DFT results

Task: estimate the GGA-PBEsol result for Ba2Cu2Cr2Te5S (Pm) (remark: doubtful: the cell and its end members may not have kept one structure).
Answer: E$_{mix}$ (ref. BaCuCrTe$_3$ and BaCuCrS$_3$, both P21/m) 19.60 meV atom⁻¹

Task: estimate the GGA-PBEsol result for the (100) face of Y$_2$ScGe$_2$ (No. 127) (film thickness 7.3 Å).
Answer: specific surface energy 1.64 J/m^2

Task: estimate the r2SCAN+rVV10 result for the (110) face of Ti$_5$Mn$_4$Co (No. 123) (film thickness 6.2 Å) (remark: doubtful: it includes the strain energy of another functional's geometry).
Answer: specific surface energy 2.33 J/m^2

Q: What does GGA-PBEsol give for Ca$_4$MgTe$_4$S (No. 71) (remark: doubtful)?
A: The average electron effective mass is 0.38 m₀.

Task: estimate the PET-OMAD-S (machine-learned potential) result for Hf$_4$ZrAl (No. 174).
Answer: G$_{Hill}$ 50.41 GPa, Hill Young's modulus E$_H$ 129.4 GPa, Γ-point frequency of the computational cell's topmost phonon branch 259.6 cm-1, E$_{mix}$ (ref. Hf$_5$Al and Zr$_5$Al, both P-62m) -4.803 meV atom⁻¹, Poisson's ratio (Voigt–Reuss–Hill average) 0.283 and v$_L$ (polycrystal) 3.880 km s⁻¹

Q: What does r²SCAN give for TiMo2GaC2 (P63/mmc)?
A: The cell length a is 2.995 Å and the c lattice constant is 18.57 Å.

Q: What does r2SCAN+D3(BJ) give for a Ge$_{\mathrm{Se}}$ center (site 1 of 4) in 6R-TaSe$_2$ (on 1 of 16 sublattice sites) (remark: doubtful: the cells may differ in a second way, such as a distortion that only some of them made, so their differences needn't come from the stated change)?
A: The ΔE$_{sub}$ is 2.38 eV.

Q: What does r²SCAN give for In (I4/mmm) (remark: doubtful: the k-mesh, or the interpolation on it, may be too coarse)?
A: The cell length a is 12.85 Å and the c lattice constant is 10.18 Å.
When it is measured, a = 4.598 Å (tetragonal, 298 K, face-centred cell).

Q: What does PBEsol+D3(BJ) give for a chlorine-for-selenium substitution (Cl_Se) in BeAg2GeSe4 (I-4) (1 in 16)?
A: The total spin magnetic moment of the cell is 0.932 μ_B and the largest on-site spin moment is 0.126 μ_B.

Task: estimate the r²SCAN result for Mn$_2$Fe$_5$Co (No. 107) (remark: doubtful).
Answer: bulk modulus 150 GPa

Task: estimate the rev-vdW-DF2 result for CaAu5GaGe (Imm2).
Answer: average DOS within approximately ±0.4 eV of the Fermi level 0.368 states/eV per atom

Q: What does r2SCAN+D3(BJ) give for La substituting for Hf (site 2 of 2) in Hf2TaSnS8 (P3m1) (1 in 8)?
A: The cell length a is 3.611 Å, the c lattice constant is 23.45 Å, the doped-site bond distance d$_{avg}$, averaged over the 6 nearest neighbours is 2.744 Å and the relative variation of the volume per atom is 1.606 %.

Q: What does LDA give for PdPt$_3$Te$_7$Se (No. 1) (remark: doubtful: it includes the strain energy of another functional's geometry)?
A: The E$_{mix}$ (ref. PdPt$_3$Se$_8$ and PdPt$_3$Te$_8$, both R-3) is 7.918 meV atom⁻¹.

Task: estimate the HSE result for the (010) face of WCrO$_4$ (No. 65) (film thickness 6.7 Å) (remark: not the ground state).
Answer: largest on-site spin moment 2.946 μ_B

Q: What does GGA-PBEsol give for a Vac$_{\mathrm{Ir}}^{0}$ center (next to 5 Al, 4 Cu, 2 Ir and 1 Mo) in MoIr$_4$Cu$_3$Al$_4$ (No. 5) (36-atom simulation cell)?
A: The average DOS within approximately ±0.4 eV of the Fermi level is 0.515 states/eV per atom.

Task: estimate the HSE result for ScVO$_4$ (No. 63).
Answer: calculated E$_g$ 4.69 eV
In the lab, ScVO4 (I41/amd) shows an optical gap of 3.49 eV (77 K, lowest band of the luminescence excitation spectrum).